Calculated properties

According to r2SCAN+rVV10, Na2PdCl6 (P21/c) has an energy cost of Cl2 loss of 1.20 eV per molecule and a weight fraction released as Cl2 in the first step of 19.4 %.
At the r²SCAN level, trigonal Co7Ni (P-3m1) shows a ρ_calc of 9.18 g/cm^3, a decomposition energy (negative if stable) of 18 meV per atom, a cohesive energy (E_coh) of 4.71 eV per atom and a density of states at the Fermi level of 0.66 per eV per atom.
At the GW (G0W0@r2SCAN) level, γ-InSe (R3m) shows a calculated VBM–CBM gap of 1.57 eV. Experimentally, it has a band gap of 1.35 eV (at an unstated temperature, from exciton peaks in transmission).
According to r2SCAN+rVV10, FeF2·2H2O (Immm) has a ρ_calc of 2.70 g/cm^3, a decomposition energy (negative if stable) of 54 meV per atom and a cohesive energy (E_coh) of 3.87 eV per atom.
According to r2SCAN+rVV10, orthorhombic Cu3O4 (Cmmm) has a ρ_calc of 5.35 g/cm^3, a decomposition energy (negative if stable) of 87 meV per atom, a cohesive energy (E_coh) of 4.02 eV per atom and a density of states at the Fermi level of 0.25 per eV per atom.
At the r²SCAN level, rhombohedral Au2Ca3Pt2 (R3) shows a ρ_calc of 9.88 g/cm^3, a cohesive energy (E_coh) of 4.35 eV per atom and a density of states at the Fermi level of 0.264 per eV per atom.
According to r²SCAN, orthorhombic AgHS (Aem2) has a mean atomic volume of 19.2 A^3/atom.
According to r²SCAN, monoclinic AsRuSb (P2_1/c) has a formation energy from the elements of -0.35 eV per atom.
According to HSE06, rhombohedral CsLaS2 (R-3m) has a calculated minimum vertical gap between the valence and conduction bands of 3.56 eV, a ρ_calc of 4.26 g/cm^3 and a decomposition energy (negative if stable) of -141 meV per atom.
At the PBE level, RbNaLi3Br5 (P21) shows a ρ_calc of 2.78 g/cm^3, a decomposition energy (negative if stable) of 26 meV per atom and a cohesive energy (E_coh) of 2.95 eV per atom.
At the r2SCAN+rVV10 level, rhombohedral Cu2MgO4 (R-3m) shows a calculated minimum vertical gap between the valence and conduction bands of 1.29 eV.
According to PBE, tetragonal ErRh2Si (I4_1/amd) (nonmagnetic calculation) has a formation energy from the elements of -1.03 eV per atom.
At the r²SCAN level, tetragonal BeEuF4 (I4_1/amd) (remark: the magnetic order is undecided) shows a largest atom-resolved magnetic moment of 6.78 Bohr magnetons, a magnetization of 0.98 T and a magnetic energy difference ΔE = E_other − EFM (lowest-energy other order) of 0.0 meV per magnetic atom.
At the r2SCAN+U+rVV10 level, monoclinic AuF8K2Mn (C2/m) (remark: the magnetic order is undecided) shows a largest atom-resolved magnetic moment of 3.24 Bohr magnetons, a magnetization of 0.24 T and a magnetic energy difference ΔE = E_other − EFM (lowest-energy other order) of 0.0 meV per magnetic atom.
According to r2SCAN+rVV10, rhombohedral H6HfNa2O6 (R-3) (orbitals: H Hf Na O) has an O p-orbital character of the VBM in the freestanding monolayer of 98 %, a H s-orbital character of the CBM in the freestanding monolayer of 24 %, a Hf s-orbital character of the CBM in the freestanding monolayer of 2 %, a Hf d character at the conduction band minimum of the free-standing monolayer of 0.0 %, a Na s-orbital character of the CBM in the freestanding monolayer of 26 % and an O s-orbital character of the CBM in the freestanding monolayer of 15 %.
According to r²SCAN, monoclinic In5S8Tl (C2/m) (remark: the crystal is unstable) has an energy change ΔE on giving off solid S of 0.82 eV per atom.
At the r2SCAN+rVV10 level, trigonal O6Sb2Zn (P-31m) shows a calculated VBM–CBM gap of 2.31 eV. As measured, O6Sb2Zn (P42/mnm) has a band gap of 3.31 eV (single crystal, 295 K, UV-vis absorption edge).
According to r²SCAN, monoclinic Na6S7Sn2 (C2/c) has a ρ_calc of 2.69 g/cm^3, a decomposition energy (negative if stable) of 17 meV per atom and a cohesive energy (E_coh) of 3.33 eV per atom.
At the r²SCAN level, elpasolite Cs2EuF6K shows a mean atomic volume of 21.6 A^3/atom.
At the r2SCAN+rVV10 level, triclinic Al4BiSe5 (P1) shows a formation energy from the elements of -0.78 eV per atom.
According to HSEsol, monoclinic Br2NbS2 (C2/m) has a net spin moment of 0.00 μB per atom.
According to r2SCAN linear response, tetragonal FeKO2 (I-42d) has an energy width of the spin-wave dispersion from a linear-response (LR) calculation of 173 meV, a linear-response Curie–Weiss temperature ΘCW of -1424 K and a spin-wave velocity vsw from linear-response theory of 52.4 km/s.
According to r2SCAN+D4, monoclinic GaCH3Cl2 (C2/m) has a lattice energy (E_latt) of 88.6 kJ mol⁻¹.
According to PBE, tetragonal LiSrTe2 (P4/nmm) has a net spin moment of 0.00 μB per atom.